Calculated properties

Task: estimate the SOGGA result for La3RuSn [Pm-3m].
Answer: average DOS within approximately ±0.2 eV of the Fermi level 0.574 states/eV per atom, Voigt–Reuss–Hill shear modulus 29.26 GPa, Young's modulus (Voigt–Reuss–Hill average) 75.67 GPa, elastic tensor component C11 109.0 GPa, elastic tensor component C12 36.96 GPa and elastic tensor component C44 25.44 GPa

Task: estimate the PBEsol result for Pb₂FeTaO₆ [P4/mmm, no. 123] (-3.6% biaxial strain in the (110) plane, other dimensions held) (remark: not the ground state).
Answer: net magnetic moment μ 0.25 μB/atom

Q: What does LDA (VWN) give for Np [Im-3m]?
A: The average DOS within approximately ±0.2 eV of the Fermi level is 3.316 states/eV per atom and the mean carrier speed at the Fermi energy is 2.956 10⁵ m/s.

Task: estimate the PET-OMat-S (machine-learned potential) result for BaCa2Zn2Ga2 [R-3m].
Answer: elastic tensor component C44 16.57 GPa, Poisson's ratio νH in the Hill approximation 0.265, isotropic aggregate VP 3.584 km s⁻¹, polycrystalline transverse sound velocity 2.027 km s⁻¹ and Debye temperature (elastic) 222.6 K

Task: estimate the LDA result for Ti5C4N [Immm] (remark: doubtful: it includes the strain energy of another functional's geometry).
Answer: formation energy per atom -1.29 eV per atom

Q: What does LDA give for Sc₂OsNi [P4/mmm, no. 123]?
A: The volume per atom is 15.3 Å³ per atom.

Task: estimate the HSE06 result for HgBe₄SSe₄ [R3m, no. 160].
Answer: volume per atom 18.5 Å³ per atom

Q: What does HSE06 give for SrB₂S₄ [R3̄, no. 148] (+1% biaxial strain in the (0001) plane)?
A: The strain perpendicular to the (0001) plane is -0.756 %.

Task: estimate the rVV10 result for TiMoReS₆ [P3m1, no. 156] (at 1 GPa).
Answer: volume per atom 18.3 Å³ per atom

Task: estimate the PBEsol result for WFe2Ni [P4/mmm] (-1.6% biaxial strain in the (001) plane).
Answer: volume per atom 11.3 Å³ per atom

Task: estimate the MACE-MPA-0 (machine-learned potential) result for B20 PtAl [P2₁3, no. 198] (+1.5% uniaxial strain along [110]).
Answer: volume per atom 14.7 Å³ per atom

Task: estimate the DD-r2SCANH result for BaGa₄O₇ [Pmn2₁, no. 31].
Answer: calculated energy band gap 6.12 eV

Q: What does MS-PBEl give for L12-ordered CoPt₃ (-1% uniaxial strain along [001])?
A: The net magnetic moment μ is 0.77 μB/atom.
As measured, unstrained Co0.25Pt0.75 (Pm-3m) has a saturation moment per atom of 0.61 μB.

Task: estimate the HSE06 result for Sc5CuSe6S2 [R3m] (-0.5% biaxial strain in the (0001) plane).
Answer: cell parameter a 7.708 angstrom, c 19.14 angstrom, mass per unit volume 4.180 g/cm3, ⟨dNN⟩ 2.505 angstrom, shortest bond length from Sc to its first coordination sphere 2.459 angstrom and longest Sc–X distance (X = first-shell neighbor) 2.745 angstrom

Q: What does r²SCAN give for Zr₃HfCN₃ [P4/mmm, no. 123]?
A: The formation energy per atom is -1.76 eV per atom.

Task: estimate the PBEsol result for Sc₄PSeS₂ [Imma, no. 74] (Imma order with 46% unlike pairs).
Answer: formation energy per atom -1.84 eV per atom

Task: estimate the PBEsol result for Sc₄AsTe₂Se [I4/mmm, no. 139].
Answer: formation energy per atom -1.32 eV per atom

Task: estimate the HSE06 result for BeCd3S4 [I-42m].
Answer: volume per atom 22.1 Å³ per atom

Q: What does PET-MAD-S 1.6 (machine-learned potential) give for Sc₆Zn₅Al [Cmmm, no. 65]?
A: The lowest q = 0 optical phonon frequency ν_opt (minus sign if imaginary) is 69.54 cm⁻¹.

Task: estimate the GW (G₀W₀@HSE06) result for ordered Sb₂S₁.₅SeTe₀.₅ [P3m1, no. 156] (-0.75% uniaxial strain along [1-100]).
Answer: calculated lowest direct band-gap energy E_dir 0.819 eV

Q: What does r²SCAN give for Zr4BN3 [Pm-3m] (at 4 GPa)?
A: The average DOS within approximately ±0.2 eV of the Fermi level is 0.296 states/eV per atom.

Q: What does PBE0 give for SnSi3Se8 [C2]?
A: The calculated lowest direct band-gap energy E_dir is 3.400 eV.

Q: What does SevenNet-0 (machine-learned potential) give for Mo₄HfSiN₂ [P6̄m2, no. 187]?
A: The elastic tensor component C44 is 44.65 GPa, the Poisson's ratio νH in the Hill approximation is 0.371, the isotropic aggregate VP is 4.624 km s⁻¹, the polycrystalline transverse sound velocity is 2.093 km s⁻¹ and the Debye temperature (elastic) is 293.5 K.

Task: estimate the r²SCAN result for PtTiGeSi [P4mm, no. 99].
Answer: average DOS within approximately ±0.2 eV of the Fermi level 0.684 states/eV per atom, mean carrier speed at the Fermi energy 4.181 10⁵ m/s, Voigt–Reuss–Hill shear modulus 56.27 GPa, Young's modulus (Voigt–Reuss–Hill average) 150.0 GPa, elastic tensor component C11 168.8 GPa and elastic tensor component C12 131.3 GPa

Q: What does HSE06 give for Cs₂CdSi [Cmcm, no. 63] (on the lattice of Cs2ZnSi)?
A: The calculated energy band gap is 0.60 eV.

Task: estimate the HSE06 result for Ba₂BiTaO₆ [C2/m, no. 12].
Answer: cell parameter a 10.44 angstrom, lattice parameter b 6.038 angstrom, c 6.094 angstrom, mass per unit volume 8.055 g/cm3, ⟨dNN⟩ 2.167 angstrom and ∠(a, c) of the conventional cell 125.3 degrees

Q: What does HSE06 give for ordered Cd₀.₅Zn₀.₅Te [Amm2, no. 38]?
A: The calculated energy band gap is 0.00 eV.

Task: estimate the r²SCAN result for MgTiRh4Zn2 [P4/mmm] (P4/mmm order with 33% unlike pairs).
Answer: volume per atom 13.8 Å³ per atom

Q: What does DD-r2SCANH give for SnSeO [P3₁, no. 144]?
A: The calculated lowest direct band-gap energy E_dir is 2.778 eV.

Q: What does r²SCAN give for TiAl3-type TaPd₃ (-0.5% biaxial strain in the (110) plane)?
A: The volume per atom is 15.2 Å³ per atom.
Experiment gives unstrained TaPd3 (I4/mmm) a volume of 15.01 Å³/atom (diffraction).

Q: What does BLYP+D3 give for β-NaFeO2-type MgSiN₂ (at 6 GPa)?
A: The calculated lowest direct band-gap energy E_dir is 5.262 eV.
In experiments on MgSiN2 (Pna21), the smallest direct gap is 6.35 eV (film, optical transmittance).

Q: What does HSE06 give for TaCoSi [R3̄m, no. 166]?
A: The calculated energy band gap is 0.58 eV.